We ran SCAN on hexagonal MoReS4 [No. 187] (under 1 GPa) and found that its calculated band gap is 0.00 eV.
We ran PBEsol on monoclinic Mn2TiS4 [No. 8] and found that its density of states within about 0.2 eV of the Fermi level is 0.692 states/eV per atom, its spin polarisation near the Fermi level is -20.85 % and its largest spin moment on one atom is 1.541 μB.
We ran r2SCAN+D4 on C18H10S2 [P21/c] and found that its formation energy is -0.03 eV per atom.
When trigonal AgScSe2 [No. 156] is calculated with r²SCAN, the hole mass (harmonic mean over directions) is 0.359 m_e.
When monoclinic bismuth niobate [No. 15] is calculated with r²SCAN, the volume is 13.2 Å³ per atom. When BiNbO4 (P-1) is measured, the volume is 13.55 Å³/atom (diffraction).
We ran HSE06 on orthorhombic Ga4AlAs3Sb2 [No. 44] and found that its calculated smallest direct gap is 1.008 eV.
We ran PBEsol on monoclinic MgHg2S3 [No. 9] (uniaxial strain ∥ [010]: +2.4%) and found that its volume is 24.6 Å³ per atom.
We ran HSE06 on hexagonal RbPbBi [No. 186] (biaxial ε∥ = +3%, (11-20) plane) and found that its calculated band gap is 0.37 eV.